Simulation summary

Formula; Space group; System; experimental value; Method; Result
SrCo2PtO6; P312; -; -; r2SCAN+U; net spin moment 0.00 Bohr magnetons per atom
W2HBr5; Ama2; -; -; r2SCAN+U+rVV10; net spin moment 0.00 Bohr magnetons per atom
CsRb4AgBi2; R-3m; -; -; r2SCAN+rVV10; calculated minimum direct band gap 1.12 eV
As2TeSe2; P1; -; -; HSE; calculated minimum direct band gap 1.91 eV
CsRbK4O3; Ama2; -; -; HSE; calculated minimum direct band gap 3.24 eV
AgBa2ReO6; Fm-3m; -; -; GGA-PBE; atomic volume 15.5 Å³ per atom
CePt2Be2; P-3m1; -; -; GGA-PBE; "crystal density 10.29 g/cm^3; energy relative to competing phases 226 meV atom⁻¹; cohesive energy (E_coh) 5.14 eV/atom; D(EF) 1.11 per eV per atom"
NaLaTc2O6; Pmc21; -; -; r2SCAN+rVV10; "site magnetic moment (max.) 1.37 μ_B; volume magnetization μ0M 0.00 T; energetic preference for ferromagnetism over the lowest-lying alternative ordering -306 meV per magnetic atom"
CoSeO3·H2O; P21; -; -; r2SCAN+U; atomic volume 11.7 Å³ per atom
Cs2Fe2AuO3; R32; -; -; r²SCAN; "crystal density 5.66 g/cm^3; cohesive energy (E_coh) 4.15 eV/atom"
Cs2BaBr4; I-42d; -; Cs2BaBr4 (phase not stated): density 4.4 g/cm³ (Eu-doped); GGA-PBE; "crystal density 4.16 g/cm^3; energy relative to competing phases 36 meV atom⁻¹; cohesive energy (E_coh) 3.23 eV/atom"
CaLa3C; Pm-3m; -; -; r²SCAN; "site magnetic moment (max.) 0.15 μ_B; volume magnetization μ0M 0.08 T; unsigned degree of spin polarisation at EF 25 %; energetic preference for ferromagnetism over the lowest-lying alternative ordering 14.2 meV per magnetic atom"
SrV2F12; P-4m2; -; -; r2SCAN+rVV10; atomic volume 14.6 Å³ per atom
Ca4BiBr5; C2/m; -; -; r2SCAN+rVV10; calculated energy gap 1.38 eV
CuPt-ordered InGaSb2; R3m; -; -; r2SCAN+rVV10; atomic volume 31.6 Å³ per atom
K2PdO3; C2/m; -; -; GGA-PBE; calculated energy gap 0.55 eV
NH4Br2; P4/nmm; -; -; r2SCAN+rVV10; heat of formation -0.50 eV/atom
scandium monotelluride (ScTe); P63/mmc; no spin; ScTe (hexagonal, P63/mmc): density 5.65 g/cm³ (298 K); r²SCAN; "crystal density 5.64 g/cm^3; cohesive energy (E_coh) 4.47 eV/atom; D(EF) 0.587 per eV per atom"
GdRu6SnB2; P4/mmm; -; -; GGA-PBE; net spin moment 0.66 Bohr magnetons per atom
Ca2CoNi2Rh; C2/m; -; -; r²SCAN; heat of formation -0.17 eV/atom
Mn3Ir3Ga2B; P-62m; -; -; r²SCAN; atomic volume 13.2 Å³ per atom
Zn(OH)F; Pnma; -; volume 9.38 Å³/atom (diffraction); r²SCAN; atomic volume 9.3 Å³ per atom
Sr3Ir4Ga4; I-43m; -; -; r²SCAN; net spin moment 0.00 Bohr magnetons per atom
ZrTa2Si; I41/amd; -; -; GGA-PBE; heat of formation -0.50 eV/atom
calcium carbonate (CaCO3); P-1; -; "CaCO3 (R-3c): Young's modulus 88.3 GPa (polycrystal, pressed powder compact, 8 um particles, extrapolated to zero porosity, beam bending); CaCO3 (calcite, R-3c): shear modulus 30.6 GPa (isotropic polycrystal average)"; r²SCAN; "rigidity modulus 29 GPa; elastic modulus (E) 77 GPa"
YbNi2H7; P6/mmm; -; -; r²SCAN; heat of formation -0.19 eV/atom
hydroxylborite (Mg3(BO3)(OH)3); -; -; -; r2SCAN+rVV10; "crystal density 2.76 g/cm^3; energy relative to competing phases 11 meV atom⁻¹; cohesive energy (E_coh) 5.09 eV/atom"
LiMnF4; P21/c; gap: HSE06, wavelength: 589, thickness: 500; -; r2SCAN+U; calculated Kane parameter Ep for the transition across the lowest direct bandgap 0.00 eV
Na3Lu5Au2O10; R-3m; -; -; r²SCAN; "crystal density 8.86 g/cm^3; energy relative to competing phases 39 meV atom⁻¹; cohesive energy (E_coh) 5.80 eV/atom"
Sc2TiIr5B2; P4/mbm; -; -; r²SCAN; heat of formation -0.97 eV/atom
SbTe5SI3; P21/m; -; -; r2SCAN+D4; net spin moment 0.00 Bohr magnetons per atom
SrCaGa2Al2; P-6m2; -; -; r²SCAN; "crystal density 3.51 g/cm^3; energy relative to competing phases 39 meV atom⁻¹; cohesive energy (E_coh) 3.23 eV/atom; D(EF) 0.48 per eV per atom"